Within GGA-PBEsol, Ba2PbTiO6 (space group P4/mmm) (remark: doubtful) is found to have a density of states within about 0.2 eV of the Fermi level of 0.039 states/eV per atom.
Within SevenNet-0 (machine-learned potential), CuGaO2 (space group P3m1) is found to have a lowest optical phonon at the zone centre (negative if imaginary) of 57.08 cm⁻¹.
Within MACE-MPA-0 (machine-learned potential), TaNbN (space group Cm) (biaxially strained by +0.8% in the (001) plane) is found to have an energy relative to the unstrained cell of 1.974 meV/atom and a mean in-plane stress, positive in tension of 2.883 GPa.
GaP (space group P63/mmc) was studied in GFN1-xTB (tight binding) (remark: doubtful: it relaxed to a cell whose proportions differ from the given one's by over 8%), where its volume equals 31 Å³ per atom. In experiments on GaP (F-43m), the volume is 20.24 Å³/atom (diffraction).
Within MACE-MPA-0 (machine-learned potential), Ba2ZnMoO6 (space group Fm-3m) is found to have a lowest optical phonon at the zone centre (negative if imaginary) of 94.71 cm⁻¹.
Within GGA-PBEsol, FeCoNi2 (space group Pmmm) (-1% biaxial strain in the (001) plane) is found to have a longest distance from Ni to its first shell of neighbours of 2.499 Å and a strain normal to the (001) plane of 0.601 %.
valentinite (Sb2O3) (+1% biaxial strain in (010), no Poisson relaxation) was studied in GGA-PBEsol, where its theoretical smallest direct gap equals 2.053 eV. Measurements on unstrained Sb2O3 (orthorhombic, Pccn) find an optical gap of 3.3 eV.
CsCl-type CsBr (space group Pm-3m) (P = 4 GPa) was studied in SCAN, where its mean electron mass equals 0.48 electron masses.
Within GGA-PBE, Ge3Sn3N8 (space group C2) is found to have a hole mass (harmonic mean over directions) of 1.602 m_e.
Within rSCAN, LiPt4Au2Cd (space group Pmmm) (remark: doubtful: it includes the strain energy of another functional's geometry) is found to have an energy of formation of -0.2 eV per atom.
Within PET-OMat-S (machine-learned potential), Hf2ZrC3 (space group I4/mmm) is found to have a volume of 13 Å³ per atom.
Within PET-MAD-S 1.6 (machine-learned potential), LuIn2Ge (space group P4/mmm) is found to have a volume of 22 Å³ per atom.